| crystal | space group | system | functional | remark | result | experimental value |
|---|---|---|---|---|---|---|
| rock-salt RbI | Fm-3m | - | DFT-LDA | - | calculated E$_g$ 3.56 eV | band gap = 6.37 eV |
| C15 TaV$_2$ | Fd$\bar{3}$m | - | DFT (PBEsol) | - | density of states within about 0.2 eV of the Fermi energy 1.304 states/eV per atom; Drude plasma energy ħω_p averaged over directions 3.447 eV; ρ$_{0λ}$ averaged over transport directions 8.768 10⁻¹⁶ Ω m² | - |
| thallium gallium selenide TlGaSe$_2$ | I4/mcm | - | PET-OMAD-S (machine-learned potential) | without LO-TO splitting | highest phonon wavenumber at q = 0 (without LO–TO splitting) 264 cm^-1 | - |
| alpha-Sn | Fd$\bar{3}$m | - | PET-OMAD-S (machine-learned potential) | - | mean atomic volume 34.8 Å3/atom | volume = 34.19 Å³/atom (diffraction) |
| lanthanum telluride LaTe | P6$_3$/mmc | - | DFT (PBEsol) | doubtful | mean carrier speed at the Fermi energy 3.750 10⁵ m/s | - |
| LaPdPb$_2$ intermetallic | P4/mmm | - | rSCAN | doubtful: it includes the strain energy of another functional's geometry | ΔE$_{mix}$ vs. Pm$\bar{3}$m LaPb$_3$ and Pm$\bar{3}$m LaPd$_3$ 150.8 meV atom⁻¹ | - |
| β-brass (CuZn) | - | - | DFT-LDA | - | density of states within about 0.2 eV of the Fermi energy 0.237 states/eV per atom; mean carrier speed at the Fermi energy 13.74 10⁵ m/s | - |
| potassium platinum bromide K$_2$PtBr$_4$ | P4/mmm | +2% biaxial strain parallel to (001) | DFT (PBEsol) | without LO-TO splitting | highest phonon wavenumber at q = 0 (without LO–TO splitting) 233 cm^-1 | unstrained K2PtBr4 (P4/mmm): highest zone-centre phonon = 232 cm⁻¹ (vibrational spectroscopy) |
| zinc-blende InP | - | - | DFT (PBEsol) | - | mean atomic volume 25.3 Å3/atom | volume = 25.41 Å³/atom (diffraction) |
| rhombohedral NaN$_3$ | - | +1.6% biaxial strain parallel to (0001) | DFT (PBEsol) | - | lowest Γ-point phonon frequency excluding acoustic modes (imaginary reported as negative) 122.0 cm^-1 | - |
| HfZr3N4 | P4/mmm | - | DFT (PBEsol) | - | lowest Γ-point phonon frequency excluding acoustic modes (imaginary reported as negative) 122.3 cm^-1; phonon resistivity ρ$_{ph}$ perpendicular to c at T = 300 K 11.56 micro-ohm cm; phonon contribution to the c-axis resistivity at 300 K 12.89 micro-ohm cm; EPC constant λ 0.682; mean free path of electrons at 300 K 5.982 nm | - |
| TaWMo$_2$ intermetallic | Fm$\bar{3}$m | - | DFT (r2SCAN) | - | bulk resistivity at room temperature 4.7 micro-ohm cm | - |
| 3C-SiC | F-43m | +1.5% biaxial strain in the (110) plane | DFT (PBEsol) | - | Poisson's ratio (Voigt–Reuss–Hill average) 0.152; v$_L$ (polycrystal) 11.88 km s⁻¹; polycrystalline shear wave velocity 7.610 km s⁻¹; Debye characteristic temperature from elastic data 1133 K | SiC (P63mc): transverse speed of sound = 7.62 km/s (ceramic, pressureless sintered Regular Hexoloy, residual porosity, density 3.152 g/cm3, ultrasonic); unstrained SiC (3C, F-43m): Debye temperature = 1200 K (quoted as acoustic-phonon Debye temperature, approximate); unstrained SiC (cubic, F-43m): longitudinal speed of sound = 11.2 km/s; unstrained SiC (β, F-43m): Poisson's ratio = 0.19 |
| BN | F$\bar{4}$3m | - | DFT (PBEsol) | - | bulk elastic modulus 386 GPa | bulk modulus = 400 GPa (cubic) |
| fluorite-type SrCl$_2$ | - | -1.5% strain applied along the [111] axis | DFT (PBEsol) | - | mean atomic volume 27.3 Å3/atom | unstrained SrCl2 (Fm-3m): volume = 28.23 Å³/atom (diffraction) |
| hexagonal ReB$_2$ | - | - | DFT (PBE) | - | mean atomic volume 9.2 Å3/atom | volume = 9.08 Å³/atom (diffraction) |
| zinc-blende AlP | F$\bar{4}$3m | -0.8% biaxial strain parallel to (110) | r²SCAN+D3(BJ) | - | E$_{strain}$ 1.517 meV atom⁻¹; average in-plane normal stress (+ tensile, − compressive) -1.544 GPa | - |
| copper gallium selenide CuGaSe$_2$ | I$\bar{4}$2d | lattice fixed to that of CuInSe$_2$ | DFT (PBEsol) | - | mean nearest-neighbour distance 2.493 angstrom; average of the 4 shortest interatomic distances from the Ga site 2.523 angstrom | - |
| L12 PdCu3 | Pm-3m | -0.8% biaxial strain in the (001) plane | MEAM (force field) | without LO-TO splitting | highest phonon wavenumber at q = 0 (without LO–TO splitting) 216 cm^-1 | - |
| NaH | Fm-3m | - | DFT (PBEsol) | - | density 1.449 g/cm3; mean nearest-neighbour distance 2.396 angstrom; a-axis lattice constant 4.792 angstrom; average of the 6 shortest interatomic distances from the H site 2.396 angstrom | density = 1.36 g/cm³ (rock salt, X-ray density), a = 4.88 Å (rock salt, X-ray diffraction) |
| α-GeTe | - | at a pressure of 4 GPa | DFT (PBEsol) | - | mean atomic volume 24.3 Å3/atom | GeTe (Fm-3m) at ambient pressure: volume = 27.16 Å³/atom (diffraction) |
| cesium rubidium palladium carbide Cs$_3$RbPd$_2$C$_4$ | Cm | - | PBE0@PBE | - | calculated E$_g$ 3.39 eV | - |
| NbCo2Al | P4/mmm | - | DFT (r2SCAN) | - | formation enthalpy -0.26 eV atom⁻¹ | - |
| titanium palladium silicide TiPdSi | P4/nmm | - | DFT (PBEsol) | without LO-TO splitting | highest phonon wavenumber at q = 0 (without LO–TO splitting) 446 cm^-1 | - |
| ordered ZnTe$_{0.25}$Se$_{0.75}$ | P$\bar{4}$3m | - | DFT-LDA | - | mean atomic volume 22.9 Å3/atom | - |
| cadmium sulfide CdS | P6$_3$/mmc | - | DFT (PBE) | doubtful: it includes the strain energy of another functional's geometry | relative energy vs. the wurtzite polymorph 179.3 meV atom⁻¹ | - |
| α-Zr | P63/mmc | +2.4% uniaxial strain along [11-20], other dimensions held | DFT (PBE) | doubtful | mean carrier speed at the Fermi energy 2.906 10⁵ m/s | - |
| CdAlGaS4 | I-4 | - | DFT (PBEsol) | - | formation enthalpy -0.84 eV atom⁻¹ | - |
| Ga$_3$NP$_2$ | I$\bar{4}$m2 | -0.75% biaxial strain parallel to (001) | DFT (PBEsol) | doubtful | average in-plane normal stress (+ tensile, − compressive) -1.399 GPa | - |
| antifluorite Na$_2$Te | - | - | DFT (PBEsol) | - | static k value 7.7 | - |
| B2 SbIn | - | - | DFT (PBE) | - | mean atomic volume 27.5 Å3/atom | SbIn (F-43m): volume = 33.98 Å³/atom (diffraction) |
| AlB2-type YB$_2$ | P6/mmm | -3.6% biaxial strain parallel to (0001) | WC | - | density of states within about 0.2 eV of the Fermi energy 0.377 states/eV per atom; mean carrier speed at the Fermi energy 5.780 10⁵ m/s; E$_{strain}$ 40.12 meV atom⁻¹; average in-plane normal stress (+ tensile, − compressive) -15.42 GPa | - |